Computed values

Ta3Hf2C5 [R-3m], +1% equibiaxial strain in (0001) by r2SCAN => DOS within ~0.2 eV of E_F 0.252 states/eV per atom
Au4Ge3Si3 [P-6m2], in the Pt4Ge3Si3 lattice by LDA => DOS within ~0.2 eV of E_F 0.370 states/eV per atom
InCuSSe [R3m] by PBEsol => DOS within ~0.2 eV of E_F 0.452 states/eV per atom, mean Fermi speed 4.296 10⁵ m/s
Cu3Au-type Rh3Hf by PBE => DOS within ~0.2 eV of E_F 0.940 states/eV per atom, mean Fermi speed 4.079 10⁵ m/s
trinickel disulfide (Ni3S2) [R32], +3% (0001) biaxial strain, out-of-plane dimension fixed by LDA (VWN) => DOS within ~0.2 eV of E_F 0.449 states/eV per atom
Ga2BP2Sb [P3m1] by PBE => DOS within ~0.2 eV of E_F 0.138 states/eV per atom
MoTaCN [R3m] by PBE => DOS within ~0.2 eV of E_F 0.349 states/eV per atom, mean Fermi speed 5.754 10⁵ m/s
TiZr2HfN4 [C2/m] by rev-vdW-DF2 => DOS within ~0.2 eV of E_F 0.380 states/eV per atom
Mo2Ta2CN3 [P4/mmm], pressure: 8 GPa by LDA (VWN) => DOS within ~0.2 eV of E_F 0.608 states/eV per atom
iron platinum (FePt) [R-3m] by PBE => DOS within ~0.2 eV of E_F 0.813 states/eV per atom, mean Fermi speed 4.254 10⁵ m/s, spin polarisation in the vicinity of the Fermi level -54.92 %, maximum site-projected spin moment 2.890 Bohr magnetons; vs lab value: FePt (P4/mmm): ordered moment 2.8 μB (for Fe, by neutron diffraction, on a bulk sample)
FeNi3 [R-3m] by LDA => DOS within ~0.2 eV of E_F 1.375 states/eV per atom, mean Fermi speed 2.524 10⁵ m/s, spin polarisation in the vicinity of the Fermi level -48.02 %, maximum site-projected spin moment 2.185 Bohr magnetons; vs lab value: FeNi3 (Pm-3m): ordered moment 2.97 μB (for Fe, neutron diffraction)
NbSiC2 [R3m] by PBE => DOS within ~0.2 eV of E_F 0.471 states/eV per atom, mean Fermi speed 3.290 10⁵ m/s